Calculated properties

With r2SCAN, we obtain for Si2N2O (Cmc21) (at 12 GPa) a calculated lowest direct bandgap of 6.671 eV.
With PBEsol, we obtain for chalcopyrite GaLiTe₂ (I-42d, tetragonal) a calculated lowest direct bandgap of 1.729 eV. Experimentally, it has a band gap of 2.41 eV (chalcopyrite, single crystal, 298 K).
With PBEsol, we obtain for N₂SiZn (R-3m, rhombohedral) ((11-20) in-plane biaxial strain of +2%) a calculated lowest direct bandgap of 2.523 eV.
With r2SCAN, we obtain for CaMoO4 (I41/amd) (on the lattice of CaCrO4) a calculated lowest direct bandgap of 4.116 eV. When unstrained CaMoO4 (I41/a) is measured, the band gap is 3.87 eV (powder, optical band gap).